MgZn2O3 (space group Cm), -2% uniaxial strain along [010]; rigid-ion Morse (force field); volume 12 A^3/atom
NaSbO3 (space group R3c); PBE; volume 12 A^3/atom [experiment: NaSbO3 (R-3): volume = 12.92 Å³/atom (diffraction)]
CsRbSnI6 (space group F-43m), +0.75% uniaxial strain along [111]; PET-OMAD-S+D3(BJ) (machine-learned potential); volume 39 A^3/atom
Fe2PtPdNi2 intermetallic (space group #10); MACE-MPA-0 (machine-learned potential); volume 13 A^3/atom
gold silver antimonide (Au4Ag5Sb3) (space group #156); vdW-DF-cx; volume 20 A^3/atom
MoSTe (space group #160); optB88-vdW; volume 22 A^3/atom
ordered Cd0.25Mg0.75O (space group #156); PBE; volume 13 A^3/atom
vanadium nitride (space group #194), -2% isotropic strain within the (0001) plane; r²SCAN; volume 8 A^3/atom [experiment: unstrained VN (Fm-3m): volume = 8.79 Å³/atom (diffraction)]
V3Cr intermetallic (space group #225); PBEsol; volume 12 A^3/atom
Ta2CuP3F3 (space group #8); LDA; volume 15 A^3/atom
sodium thiophosphate (space group #217), uniaxially strained by +4.5% along [111]; PET-MAD-S 1.6+D3(BJ) (machine-learned potential); volume 21 A^3/atom [experiment: unstrained Na3PS4 (P-421c): volume = 21.44 Å³/atom (300 K, diffraction)]
AgCu2Au (space group P3m1), +2.4% biaxial strain in the (10-10) plane; PBEsol; volume 15 A^3/atom